Calculated properties

When Fe₂SSe (P4mm) is calculated with r²SCAN+rVV10, the ΔE to next VB (same spin) is 0.64 eV.

When NiPt (R3̄m) is calculated with DFT (r2SCAN), the maximum ρλ over the transport axes is 12.1 ×10⁻¹⁶ Ω m² and the transport spin polarization Pt is 15 %.

When AlF₆In₂ (C2/m) is calculated with DFT (r2SCAN), the bulk modulus K is 60 GPa.

When FePS (Pmn2₁) is calculated with DFT (r2SCAN), the CIELAB lightness L* is 72, the CIELAB a* is -2, the color parameter b* is -3 and the chroma (C*ab) is 4.

We ran r²SCAN+rVV10 on BaCuLaSTe₂ (Cmcm) and found that its effective electron mass in the a direction is 0.33 m0, its effective mass of electrons along the crystallographic b axis is 0.60 m0 and its electron effective mass along [001] is 0.84 m0.

When ZnMnF6 (R-3) is calculated with r²SCAN+U, the bulk modulus K is 36 GPa.

We ran DFT (r2SCAN) on Mg2Pd3Cu (P-3m1) (remark: elastically unstable) and found that its mass density is 8.16 g cm⁻³.

We ran r²SCAN+U on C₄Mn₃NaO₁₂ (R32) and found that its Mn 3d PDOS at EF (states/eV/Mn atom) is 0.74, its C 2p PDOS at EF (states/eV/C atom) is 0.016 and its O 2p PDOS at EF (states/eV/O atom) is 0.22.

When CrHLaO₅ (P2₁/c) is calculated with r²SCAN shifted to the HSE06 gap, the energy at which direct absorption first reaches 1 per micrometre is 4.17 eV, the calculated absorption onset relative to the band gap is 0.24 eV, the energy at which direct absorption first reaches 10 per micrometre is 4.34 eV, the optical absorption coefficient for vertical transitions at a wavelength of 589 nm is 0.00 per μm and the theoretical maximum power conversion efficiency of a 0.5 μm thick solar cell from direct absorption is 0.0 %.

We ran DFT (r2SCAN) on AuPtSb₂Sr (P2₁/m) and found that its maximum ρλ over the transport axes is 43.1 ×10⁻¹⁶ Ω m².

We ran r²SCAN+U on VMoF6 (R-3) and found that its Js is 0.55 T.

We ran DFT (r2SCAN) on Ba₂PtZn₂ (C2/m) and found that its Pt–Zn nearest-neighbor distance is 2.56 Å and its Ba–Pt nearest-neighbor distance is 3.31 Å.

We ran r²SCAN+rVV10 shifted to the HSE06 gap on CsCl-type RbI (Pm-3m) and found that its refractive index in the long-wavelength limit is 1.82, its high-frequency dielectric constant is 3.30, its refractive index at a wavelength of 589 nm is 1.86, its constringence is 26, its energy at which direct absorption first reaches 1 per micrometre is 4.85 eV and its calculated absorption onset relative to the band gap is 0.29 eV. In experiments on RbI (Fm-3m), the refractive index is 1.67 (at 488 nm). In experiments on RbI (NaCl type, Fm-3m), the electronic permittivity is 2.63.

We ran DFT (r2SCAN) on CGaHf₃N (P3̄m1) and found that its ε″ (interband, 0.5 eV) is 53, its ε″ (interband, 0.75 eV) is 40, its ε″ (interband, 1 eV) is 33, its ε″ (interband, 1.25 eV) is 28, its ε″ (interband, 1.5 eV) is 21 and its ε″ (interband, 2 eV) is 22.

When Ba₅ClCo₅O₁₃ (C2/m) is calculated with r²SCAN+U (remark: One structure of this formula that might lie lower, Ba5Co5O13Cl (from the Materials Project, space group P6_3/mmc, with 48 atoms in its primitive cell), went uncalculated, so the energy above the hull may be too low), the E_hull is 4 meV/atom.

When calcium titanium oxide (Cmcm) is calculated with GW (G₀W₀@r²SCAN), the calculated minimum direct energy gap is 3.99 eV, the spectral weight of the quasiparticle peak at the VBM is 0.74 and the quasiparticle residue at the bottom of the conduction band is 0.75. Measurements on CaTiO3 (orthorhombic perovskite, Pnma) find a smallest direct gap of 3.5 eV (Gamma-Gamma, approximate).

We ran hybrid DFT (HSE06) on Ag₂BiCl₅ (C2/c) and found that its calculated minimum direct energy gap is 3.35 eV, its calculated SOC-corrected band gap is 2.47 eV and its calculated spin-orbit-corrected direct band-gap energy is 2.59 eV.

We ran DFT (r2SCAN) on AgAsSe2 (P4mm) and found that its Re εr at 633 nm wavelength is -9.4 and its imaginary part of the dielectric function at 633 nm is 12.

When Cu₂RhY (I4/mmm) is calculated with DFT (r2SCAN), the reflectivity at 450 nm is 47 %, the reflectivity at 550 nm is 48 %, the reflectivity at 633 nm is 52 % and the reflectivity at 650 nm is 52 %.

When Ge5F12 (P21/c) is calculated with DFT (r2SCAN), the V/N is 15.1 Å^3/atom. In the lab, it shows a volume of 15.12 Å³/atom (diffraction).

We ran DFT (r2SCAN) on La₂NiRh₂ScSn₃ (Amm2) and found that its ε″ (interband, 3 eV) is 16 and its ε″ (interband, 5 eV) is 9.3.

When AgCoLa₅ (C2/c) is calculated with DFT (r2SCAN), the number of electrons in occupied 5d states per La atom is 2.4, the occupied La 5d band center relative to the Fermi level is -1.26 eV, the number of electrons in occupied 4f states per La atom is 0.2, the occupied La 4f band center relative to the Fermi level is -1.19 eV, the number of electrons in occupied 3d states per Co atom is 7.9 and the occupied Co 3d band center relative to the Fermi level is -1.92 eV.

We ran DFT (r2SCAN) on Ni₃Pt₄ (R3) and found that its DOS at EF with SOC is 0.99 per eV per atom and its SOC-corrected cohesive energy is 4.97 eV/atom.

We ran r²SCAN+U on orthorhombic perovskite O₃ScV and found that its TN is 83 K, its mean-field critical temperature is 131 K, its Curie-Weiss temperature θCW is 123 K, its bandwidth of spin-wave excitations is 55 meV, its maximum magnon velocity v_max is 2.8 km/s and its minimum magnon velocity v_min is 0.64 km/s.